crystal; symmetry; case; lab value; functional; remark; result
GaTa4Se8; F-43m; (001) surface, 10.3 Å film; -; GGA-PBE; -; work function φ 4.5 eV
CrPS4 (chromium phosphorus tetrasulfide); No. 12; two-dimensional (2D) nanosheet, 2 monolayers; -; r²SCAN; -; ionization potential (IP) 6.1 eV
Cd2Pb3SeTe4(11-20) surface; No. 166; slab thickness = 6.6 Å; -; GGA-PBE; -; conduction band minimum below the vacuum level 4.2 eV
In2N3Sc(1 0 0) surface; No. 36; slab thickness = 5.3 Å; -; r²SCAN; -; conduction band minimum below the vacuum level 4.2 eV
Si5C2Ge3; Cm; -; -; MACE-MPA-0 (machine-learned potential); -; bulk elastic modulus 91 GPa
HfC (hafnium(IV) carbide); No. 139; P replacing C, 1-in-16 doping, with -0.8% equibiaxial strain parallel to (001); -; GGA-PBE; -; DOS near EF (about ±0.4 eV) 0.152 states/eV per atom
L12 Ni3Pt(1 1 1) surface; No. 221; slab thickness = 4.2 Å; -; GGA-PBE; doubtful: it includes the strain energy of another functional's geometry; specific surface energy 1.7 J/m²
corundum-type In2O3; R-3c; (0001) surface, 12.1 Å film; -; r²SCAN; -; "mean NN distance 2.090 Å; geometric slab thickness excluding atomic radii 10.08 Å; shortest interatomic distance 1.991 Å"
ClIIn8La6; No. 87; -; -; GGA-PBEsol; -; formation energy from the elements -0.9 eV/atom
C2NNbW2; No. 156; neutral W vacancy (next to 3 C and 3 N), 24 atoms/cell; -; DFT-LDA; -; "mean radial shift ⟨Δr⟩ of the defect's first neighbours (negative if inward) 0.101 Å; largest displacement of a host atom 0.145 Å"
berndtite (stannic sulfide); No. 164; two-dimensional (2D) nanosheet, 3 monolayers; SnS2 (P-3m1): electron affinity = 4.24 eV; HSE06@PBE; -; conduction band minimum below the vacuum level 5.0 eV
CuLiS2(1 0 0) surface; No. 58; slab thickness = 11.7 Å; -; PBE+D3(BJ); doubtful: it includes the strain energy of another functional's geometry; specific surface energy 0.6 J/m²
B2NP(11-20) surface; No. 160; slab thickness = 4.3 Å; -; DFT-LDA; doubtful: it includes the strain energy of another functional's geometry; specific surface energy 1.3 J/m²
NbW2; I4/mmm; (001) surface, 19.4 Å film; -; PET-OMat-S (machine-learned potential); -; specific surface energy 4.2 J/m²
As7Ga5In2; No. 1; neutral In vacancy (site 2 of 2), 28 atoms/cell; -; DFT-LDA; doubtful; "total spin magnetic moment of the cell 0.000 μ_B; maximum local spin moment 0.000 μ_B"
anatase-type ZrO2; I41/amd; (110) surface, 7.1 Å film; ZrO2 (amorphous): mean surface energy = 0.7 J/m² (surface enthalpy, derived from experimental data); MACE-MPA-0 (machine-learned potential); -; specific surface energy 1.4 J/m²
HfSe8Sn2Zr; -; two-dimensional (2D) nanosheet; -; r²SCAN; -; work function φ 6.2 eV
SrCaH4; Pmc21; (010) surface, 6.9 Å film; -; GGA-PBEsol; -; "geometric slab thickness excluding atomic radii 5.406 Å; shortest interatomic distance 2.257 Å"
Ti4CN; Cmmm; neutral N vacancy, 24-atom cell, from the pure elements; -; r²SCAN; doubtful: it includes the strain energy of another functional's geometry; formation enthalpy 4.9 eV
YNbO4 (yttrium orthoniobate); No. 22; -; YNbO4 (C2/c): volume = 12.22 Å³/atom (diffraction); SevenNet-l3i5 (machine-learned potential); -; volume per atom 15 Å^3/atom
B1 lanthanum monoarsenide(0 0 1) surface; -; slab thickness = 15.5 Å; -; GGA-PBEsol; doubtful; DOS near EF (about ±0.2 eV) 0.068 states/eV per atom
HfTiO4 (hafnium titanate); No. 13; Bi replacing Ti, 16.7% Bi-doped; -; r²SCAN; -; "total spin magnetic moment of the cell 1 μ_B; maximum local spin moment 0.125 μ_B"
half-Heusler AuPbY(1 1 0) surface; -; slab thickness = 9.5 Å; -; MACE-MPA-0 (machine-learned potential); -; specific surface energy 0.9 J/m²
H6Na2Pt(1 1 0) surface; No. 225; slab thickness = 7.7 Å; -; r²SCAN; -; specific surface energy 0.3 J/m²